Simulation summary

MACE-MPA-0 (machine-learned potential) predicts that SrB<sub>2</sub>S<sub>4</sub> (R-3, rhombohedral) (+1% (0001) biaxial strain) has a strain energy per atom of 1.287 meV per atom and a direction-averaged in-plane stress σ<sub>ip</sub> (positive for tension) of 0.880 GPa. HSE06 gives L12 TiPd<sub>3</sub> (remark: without LO-TO splitting) an ω<sub>max</sub>(Γ) of 218 cm⁻¹. MACE-MPA-0 (machine-learned potential) predicts that Y<sub>3</sub>CuS<sub>6</sub> (P-1, triclinic) has a compression modulus of 61 GPa. r2SCAN predicts that LaCoGaSi (Cmcm) (remark: without LO-TO splitting) has an ω<sub>max</sub>(Γ) of 298 cm⁻¹. PBEsol predicts that KBaBi (F-43m, cubic) has a volume of 47.1 A^3/atom. PET-OMat-S (machine-learned potential) predicts that PdNiSi (P4/nmm, tetragonal) has a min. optical phonon freq. at Γ (imag. as negative) of 118.5 cm⁻¹. PBEsol predicts that Zr6PdSe2 (P-62m) (remark: without LO-TO splitting) has an ω<sub>max</sub>(Γ) of 234 cm⁻¹. SevenNet-l3i5 (machine-learned potential) gives TiFeAl (I4mm, tetragonal) (remark: doubtful: it relaxed to a cell whose proportions differ from the given one's by over 8%) an elastic stiffness c44 of 62.77 GPa, a polycrystalline Poisson's ratio ν (Hill average) of 0.340, a v<sub>L</sub> (polycrystal) of 6.391 km s⁻¹, a S-wave velocity of the polycrystalline material of 3.150 km s⁻¹ and a Debye temperature from elastic constants of 443.9 K. MS0 gives Tl2PdF3Br (Amm2) (remark: doubtful) a harmonic average of the effective mass of holes over crystal directions of 2.175 m₀. r²SCAN+rVV10 predicts that CuMoO<sub>4</sub> (C2/c, monoclinic) has a heat of formation of -1.62 eV atom⁻¹. In experiments on CuMoO4 (P-1), the formation enthalpy is -226.6 kcal/mol. PET-OMat-S (machine-learned potential) gives NbW5Mo6 (Immm) a heat of formation of -0.05 eV atom⁻¹. HSE06 gives Cs<sub>2</sub>FeF<sub>5</sub> (P4/mmm, tetragonal) a heat of formation of -2.85 eV atom⁻¹. HSE06 gives Zn<sub>3</sub>Mn<sub>3</sub>Se<sub>2</sub>Te<sub>4</sub> (P3m1, trigonal) a highest spin moment of any atom of 4.508 μB. HSE06 predicts that RbUO<sub>3</sub>Cl (P2<sub>1</sub>/m, monoclinic) (+2% axial strain in the [100] direction) has a calculated minimum vertical band gap of 3.836 eV. PBEsol predicts that cubic double perovskite Ba<sub>2</sub>ZnWO<sub>6</sub> has a volume of 13.2 A^3/atom. In the lab, Ba2ZnWO6 (Fm-3m) shows a volume of 13.37 Å³/atom (diffraction). r2SCAN predicts that Mg<sub>4</sub>RuAg<sub>3</sub> (P4/mmm, tetragonal) has a density of states within about 0.2 eV of the Fermi energy of 0.536 states/eV per atom, a polycrystalline shear modulus in the Voigt-Reuss-Hill approximation of 36.64 GPa, a Young's modulus (Voigt–Reuss–Hill average) of 95.58 GPa, an elastic stiffness c11 of 104.9 GPa, an elastic stiffness c12 of 75.73 GPa and an elastic stiffness c13 of 66.57 GPa.